First-principles data

Within OFR2, WMo₂TaO₈ (#10) is found to have a calculated VBM–CBM gap of 0.0 eV.

FeCoNi2 (Imm2) (on the lattice of RuCoNi2) was studied in MVS, where its density of electronic states g(E) within roughly 0.2 eV on either side of the Fermi level equals 0.887 states/eV per atom, its average v_F equals 3.206 10⁵ m/s, its degree of spin polarisation around E_F equals -70.74 % and its largest local spin magnetic moment μ_spin equals 2.973 Bohr magnetons.

Within HSE06, Y4FeRuCo2 (Pm) (+0.75% biaxial strain in the (010) plane) (remark: doubtful: the cell isn't fully relaxed) is found to have a volume of 23 Å3/atom.

Cs₂NaLi₂Br₅ (#1) (-3% uniaxial strain along [100]) was studied in HSE12, where its calculated VBM–CBM gap equals 5.9 eV.

Within r2SCAN, MnNi₂Al (#123) is found to have a ΔE_f of -0.5 eV per atom. As measured, MnNi2Al (alloy, Pm-3m) has a formation enthalpy of -0.3317 eV/atom (high-temperature direct reaction calorimetry).

Pb2HgS2Cl2 (C2/m) was studied in PBEsol, where its ΔE_f equals -0.7 eV per atom.

zirconium titanate (#109) (at 9 GPa) was studied in revTPSS, where its volume equals 11 Å3/atom.

HgMg2Zn2SeTe4 (Cm) (+2% biaxial strain in the (010) plane, other dimensions held) was studied in PBEsol, where its energy relative to the unstrained structure equals 7.118 meV atom⁻¹ and its mean in-plane normal stress in the tension-positive convention equals 1.881 GPa.

Sc₂PbZrO₆ (#146) was studied in QSGW, where its calculated VBM–CBM gap equals 5.3 eV.

Within PBEsol, In2Al3N5 (C2/m) is found to have a direction-averaged hole mass m_h (harmonic mean) of 0.590 m_0.

wurtzite zinc sulfide (#186) (+3.6% shear strain between [1-100] and [11-20]) was studied in TASK, where its conduction-band effective mass equals 0.24 m_0. In experiments on unstrained ZnS (P63mc), the electron mass is 0.28 m_e (experimental value quoted from Madelung's 1992 compilation).

Ni₂AuZn (#139) (-2.25% biaxial strain in the (001) plane) was studied in r2SCAN, where its volume equals 13 Å3/atom.